PET-MAD-S 1.6 (machine-learned potential) gives NaBaLaBr6 (space group P3) an E_form of -2.40 eV/atom. WC gives In2Al5P6As (space group R3m) (remark: doubtful: it includes the strain energy of another functional's geometry) an E_form of -0.45 eV/atom. PBEsol predicts that Ag2F5In (space group Cmcm) has a volume of 17.1 Å^3/atom. rev-vdW-DF2 predicts that AlGeS3 (space group P-31m) has a c13 of 7.95 GPa, a c33 of 35.38 GPa, a c44 of 3.37 GPa and a Poisson's ratio from the Hill-averaged bulk and shear moduli of 0.288. PBEsol predicts that Be8CoIrAl2 (space group P-4m2) (at 6 GPa) has a computed electronic band gap of 0.47 eV. HSE06 predicts that AlAs3Ga3Sb (space group R3m) has a computed electronic band gap of 0.68 eV. MS-B86bl predicts that Al6LaMn (space group P4/mmm) (spins alternating (110) planes) has a DOS near E_F (about ±0.4 eV) of 0.470 states/eV per atom and a maximum local spin moment of 2.539 Bohr magnetons. MS2 gives Ba3O5Sn (space group P-43m) an electron band mass of 0.44 mₑ. SevenNet-l3i5 (machine-learned potential) predicts that MnCo2PdNi4 (space group P-4m2) has a Hill-averaged shear modulus G_H of 78.88 GPa, a Hill Young's modulus E_H of 208.4 GPa, a c11 of 266.8 GPa, a c12 of 168.0 GPa, a c13 of 160.2 GPa and a c33 of 241.3 GPa. N12-SX gives Ge3S2Te4 (space group P3m1) a DOS near E_F (about ±0.2 eV) of 0.499 states/eV per atom. MACE-MPA-0 (machine-learned potential) predicts that LaNaO6Zr2 (space group P4/mmm) (remark: without LO-TO splitting) has a top zone-centre optical mode of 772 cm^-1. LDA predicts that Cs2I6NaV (space group P-3m1) (+1.5% shear strain between [1-100] and [0001]) has a magnetization M of 0.20 Bohr magnetons per atom. MACE-MPA-0 (machine-learned potential) gives Co2O3 (space group Ia-3) a longitudinal sound velocity v_l (polycrystalline) of 5.524 km s⁻¹, an isotropic aggregate V_S of 2.958 km s⁻¹ and a Debye temperature from elastic constants of 457.8 K. SevenNet-0 (machine-learned potential) gives As7In8Sb (space group R3) (-1.5% uniaxial strain along [11-20]) a volume of 27.6 Å^3/atom. r2SCAN gives Zr6GaP2 (space group P-62m) a volume of 19.4 Å^3/atom. r2SCAN gives Mo4Pd3Pt (space group Fmm2) a volume of 15.1 Å^3/atom. BEEF-vdW gives InNb2Ni2 (space group P4/mbm) an E_form of -0.12 eV/atom. rVV10 gives C5H5ClIN (space group P21/m) (-2.25% uniaxial strain along [001]) a volume of 13.8 Å^3/atom. Experiment gives unstrained C5H5ClIN (P21/m) a volume of 14.63 Å³/atom (295 K, diffraction). PET-OMat-S (machine-learned potential) predicts that Co12Mo2TaW (space group P-6m2) has an E_form of -0.12 eV/atom. PBEsol gives Mn3CoGa4 (space group P4/mmm) a DOS near E_F (about ±0.2 eV) of 0.447 states/eV per atom, a spin polarization P close to the Fermi level of -22.31 % and a maximum local spin moment of 2.424 Bohr magnetons. vdW-DF-cx predicts that Ir3Pt4Cu (space group P4/mmm) (remark: doubtful: it includes the strain energy of another functional's geometry) has an E_form of 0.06 eV/atom. HSE06 predicts that As3Ga4InP2 (space group Imm2) (-4.5% biaxial strain in the (001) plane) has a volume of 21.6 Å^3/atom. HSE06+D3(BJ) predicts that CH6F6N3As (space group R-3m) (at 3 GPa) has a lowest zone-center optical phonon frequency (negative if imaginary) of 70.38 cm^-1. PBEsol+DMFT gives Ba2LaO6Ru (space group P-1) a largest paramagnetic-state d-shell local moment at long times of 2.409 Bohr magnetons and a maximum equal-time d-shell moment of 2.720 Bohr magnetons.